DFT results

compound & space group & measured & theory & remark & result \\
\hline
OsO$_{3}$ (osmium(VI) oxide) & Pm$\bar{3}$m & - & PBEsol & without LO-TO splitting & highest phonon wavenumber at q = 0 (without LO–TO splitting) 766 cm-1 \\
wurtzite aluminium arsenide & P6$_{3}$mc & AlAs (zinc blende, F-43m): highest zone-centre phonon = 363 cm⁻¹ (Raman) & PBEsol & without LO-TO splitting & highest phonon wavenumber at q = 0 (without LO–TO splitting) 357 cm-1 \\
B2 Ta1 V1 & R$\bar{3}$m & - & PET-OMat-S (machine-learned potential) & - & B$_{0}$ 238 GPa \\
Mg1 Zn1 & Pmma & - & PBE & - & mean density of states in a window of roughly ±0.2 eV centred on E$_{F}$ 0.305 states/eV per atom; mean Fermi speed 9.814 10⁵ m/s \\